| compound | symmetry | lab value | method | remark | result |
|---|---|---|---|---|---|
| trigonal BiTeI | P3m1 | - | r2SCANh | the highest polar mode's | TO phonon wavenumber at the Brillouin zone centre 153 cm⁻¹ |
| orthorhombic NaNO2 | Imm2 | volume 13.92 Å³/atom (diffraction) | r2SCANh | - | volume per atom 13 Å^3/atom |